MnNi₂ (P2₁/m), +3% uniaxial strain parallel to [100] | HSE12s (remark: doubtful: the cells may be in different spin or electronic states, so their differences needn't come from the stated change) | DOS within ~0.4 eV of E_F: 0.273 states/eV per atom | spin polarisation in the vicinity of the Fermi level: -8.27 % | largest atomic spin magnetic moment: 4.316 μB
RhSn2 (Cmce), -1% uniaxial strain along [100] | r2SCAN+SOC (remark: doubtful: the average over energy may be far from the value at the Fermi level itself, and can even change the other way) | DOS within ~0.4 eV of E_F: 0.357 states/eV per atom
C₈H₆F₃NO (P1̄), at 3 gigapascals | r2SCAN+D3(BJ)-ATM | average volume per atom: 8.4 Å³ per atom; vs measured: C8H6F3NO (P-1) at ambient pressure: volume = 10.30 Å³/atom (150 K, diffraction)
PuCo2 (Fd-3m) | PBEsol (remark: doubtful) | density: 14.65 g/cm^3 | mean nearest-neighbor separation: 2.579 angstrom | lattice parameter a: 6.897 angstrom | mean distance d_avg of the 6 nearest atoms from the Co site: 2.438 angstrom; vs measured: density = 13.35 g/cm³ (Cu2Mg type, X-ray), a = 7.081 Å (Cu2Mg type, Pu-rich limit, X-ray diffraction)
Fe₂CoSn (F4̄3m) | PBEsol | net magnetic moment μ: 1.36 μB/atom
Cr5Ir (P4/mmm), +1.5% biaxial strain in the (001) plane | PBEsol (remark: doubtful) | magnetocrystalline anisotropy K per atom (K > 0 for an easy axis): -0.187 meV per atom | magnetocrystalline anisotropy energy density (positive for an easy axis): -2.525 MJ/m³
Al₅P₂AsSb₂ (P1) | PET-OMAD-S (machine-learned potential) | modulus of rigidity (Hill average): 34.16 GPa | Hill Young's modulus E_H: 87.17 GPa | maximum phonon frequency at Γ (simulation cell): 416.4 cm^-1 | energy relative to the Imm2 ordering: -6.385 meV per atom | Hill-averaged Poisson ratio: 0.276 | H_V (empirical estimate): 5.158 GPa
Nb₄Al₃Mo₂ (P3̄m1) | HSE06 | computed band-gap energy: 0.00 eV
KCs₃I₄ (Cmmm) | LDA | hole effective mass m_h* harmonically averaged over directions: 0.900 mₑ | modulus of rigidity (Hill average): 5.60 GPa | Hill Young's modulus E_H: 14.89 GPa | Hill-averaged Poisson ratio: 0.328 | polycrystalline longitudinal sound velocity: 2.335 km/s
CsAlS₂ (C2/c) | PET-OMAD-S (machine-learned potential) | average volume per atom: 30.0 Å³ per atom
TiOsFeAl (F4̄3m) | WC | net magnetic moment μ: 0.19 μB/atom
La₃Ir₇Pd₂ (R3̄m) | PET-OMat-S (machine-learned potential) | lowest zone-centre optic mode frequency (negative when imaginary): 54.39 cm^-1
CoNi2 (P-3m1) | RPA@PBEsol (remark: doubtful: it includes the strain energy of another functional's geometry) | formation energy per atom: -0.01 eV/atom
CdI2-type SiS₂ | r2SCAN+D3(BJ) | density: 2.827 g/cm^3 | mean nearest-neighbor separation: 2.299 angstrom | lattice parameter a: 3.272 angstrom | c lattice constant: 5.840 angstrom | mean distance d_avg of the 3 nearest atoms from the S site: 2.299 angstrom; vs measured: SiS2 (Ibam): density = 2 g/cm³
LaH₂Cl (R3̄m) | r2SCAN+D3(BJ) | electron band mass: 2.50 mₑ
Ti₄FeAu (P4/mmm) | SevenNet-0 (machine-learned potential) | bulk modulus B: 144 GPa